DFT results

Mg4SnSiO8 (space group F-43m)
functional: GGA-PBEsol
formation energy: -2.54 eV atom⁻¹

tetragonal CsMn2P2 (space group I4/mmm, No. 139)
functional: GGA-PBEsol
formation energy: -0.52 eV atom⁻¹

hexagonal MoPI (space group P63mc, No. 186), atomically thin sheet, 1L
functional: r2SCAN meta-GGA
remark: doubtful: it includes the strain energy of another functional's geometry
formation energy: 0.08 eV atom⁻¹

Ti3Pd5 (space group P4/mmm)
functional: r2SCAN meta-GGA
remark: doubtful: it includes the strain energy of another functional's geometry
formation energy: -0.64 eV atom⁻¹

monoclinic NbWSe4 (space group Cm, No. 8), atomically thin sheet, 1L
functional: PBE+D3(BJ)
formation energy: -0.58 eV atom⁻¹

tetragonal PaC2 (space group I4/mmm, No. 139)
functional: r2SCAN meta-GGA
formation energy: -0.45 eV atom⁻¹

orthorhombic NbIrSi (space group Pnma, No. 62)
functional: r2SCAN meta-GGA
formation energy: -0.94 eV atom⁻¹

monoclinic Nb5Te2S2 (space group C2/m, No. 12)
functional: optB88-vdW
remark: doubtful: it includes the strain energy of another functional's geometry
formation energy: -0.62 eV atom⁻¹

monoclinic AuAlC2N4 (space group C2/m, No. 12)
functional: GGA-PBE
remark: doubtful
formation energy: -0.11 eV atom⁻¹

trigonal Cd6S3Te2Se (space group P31m, No. 157)
functional: PET-OMat-S (machine-learned potential)
formation energy: -0.55 eV atom⁻¹

Bi2SSeTe (space group R3m)
functional: optB88-vdW
remark: doubtful: it includes the strain energy of another functional's geometry
formation energy: -0.40 eV atom⁻¹

PbTiO3 (space group I4/mcm)
functional: DFT-LDA
formation energy: -2.61 eV atom⁻¹
experimental value: PbTiO3 (macedonite, P4mm): formation enthalpy = -1198.7 kJ/mol (298.15 K)

Cu3PtAl12 (space group Im-3m)
functional: DFT-LDA
remark: doubtful: it includes the strain energy of another functional's geometry
formation energy: -0.14 eV atom⁻¹

tetragonal Pb2CaWO6 (space group I4/m, No. 87)
functional: r2SCAN meta-GGA
formation energy: -2.15 eV atom⁻¹

MgCuAl2 (space group Cmcm)
functional: GGA-PBEsol
formation energy: -0.19 eV atom⁻¹
experimental value: formation enthalpy = -63.3 kJ/mol

orthorhombic CoPt2CuAl8 (space group Cmmm, No. 65)
functional: AM05
remark: doubtful: it includes the strain energy of another functional's geometry
formation energy: -0.37 eV atom⁻¹